B2 CoFe [Pm-3m], at 12 GPa / PBE / net moment 2.25 μB per atom [lab value: CoFe (Pm-3m) at ambient pressure: saturation moment per atom = 2.5 μB (0 K)]
V2Pb2Te5 [P-3m1, No. 164] / rSCAN / net moment 0.47 μB per atom
CoCr3Mg2O8 [C2/m, No. 12] / r2SCAN / net moment 0.21 μB per atom
Sr2TiRuO6 [P4/mmm], at 2 GPa / PBEsol (remark: doubtful) / net moment 0.06 μB per atom
Fe3Mn [P4/mmm, No. 123] / PBE / net moment 1.76 μB per atom
Y2MnFeO6 [Fm-3m] / r2SCAN / net moment 0.70 μB per atom
V6NbBa4O16 [I-43m, No. 217] / PBE+U / net moment 0.41 μB per atom
Zn23Gd6Ge [Fm-3m, No. 225] / PBE+U / net moment 1.46 μB per atom
CoFeC2O6 [R-3, No. 148], -2.4% equibiaxial strain in (0001), other strain components zero / LDA (remark: doubtful) / net moment 0.57 μB per atom
ordered Sn0.5Ge2.5V2 [Imm2, No. 44], lattice parameters set to SnSi4Ge5 values / PBEsol (remark: doubtful) / net moment 0.05 μB per atom
VTiCN [P3m1, No. 156], lattice parameters set to TiNbCN values / LDA (VWN) / net moment 0.00 μB per atom
MnO2 (manganese(IV) oxide) [Pa-3, No. 205], ferromagnetic (001) planes stacked antiferromagnetically / PBEsol / net moment 0.00 μB per atom
Al3NiCoRu [P4mm, No. 99], lattice parameters set to RuIrNiAl3 values / LDA / net moment 0.00 μB per atom
cubic perovskite KMnF3 [Pm-3m] / PBEsol+U / net moment 0.00 μB per atom
In2Fe2Sr4O9 [Fmmm, No. 69] / r2SCAN / net moment 0.00 μB per atom
cubic antiperovskite ZnMn3C, moments aligned ferromagnetically / AM05 / net moment 1.33 μB per atom [lab value: ZnMn3C (perovskite, Pm-3m): saturation moment per atom = 0.948 μB (printed per Mn atom)]
NaMn4O8 [R-3m] / PBEsol / net moment 0.85 μB per atom
VSeTe [P-3m1, No. 164], P-3m1-type order, 25% pairs of dissimilar atoms / r2SCAN / net moment 0.31 μB per atom
VTi2NbO8 [Cm, No. 8] / r2SCAN / net moment 0.17 μB per atom
Sn2Mn3V3 [Pm, No. 6], uniaxial strain ε = -1% along [010] / PBE (remark: doubtful) / net moment 0.56 μB per atom
FeTlO3 [R-3c, No. 167], -3% equibiaxial strain in (10-10), other strain components zero / PBE / net moment 0.53 μB per atom
CuAgCo [Imm2, No. 44] / LDA / net moment 0.53 μB per atom
post-perovskite calcium iridate / r2SCAN / net moment 0.20 μB per atom [lab value: saturation moment per atom = 0.008 μB (polycrystal, 5 K, SQUID magnetometry)]
NiSrSi2O6 [C2/c, No. 15] / PBE+U / net moment 0.20 μB per atom
CsNiCl3 (caesium nickel chloride) [P63/mmc, No. 194], uniaxial strain ε = +1.2% along [0001] / PBEsol+U / net moment 0.40 μB per atom
Ba2FeNbO6 (barium ferroniobate) [P4/mmm, No. 123], initial space group P4/mmm / HSE06 (remark: not the ground state) / net moment 0.50 μB per atom
tetragonal bismuth iron oxide / WC (remark: not the ground state) / net moment 0.93 μB per atom [lab value: BiFeO3 (perovskite): saturation moment per atom = 0.01 μB (in a saturating field, 5 K, weak ferromagnetism of canted antiferromagnet, epitaxial film, SQUID magnetometry)]
CoMgF4 [Cmmm, No. 65] / PBEsol+U / net moment 0.50 μB per atom
NiRbPO4 [Pna21, No. 33] / PBE+U / net moment 0.29 μB per atom
ZnMn [Pm-3m, No. 221] / RPBE / net moment 1.76 μB per atom
ZnCoOSe [P3m1, No. 156] / PBE+U / net moment 0.74 μB per atom
pyroxene MnNaGe2O6 / PBE+U / net moment 0.40 μB per atom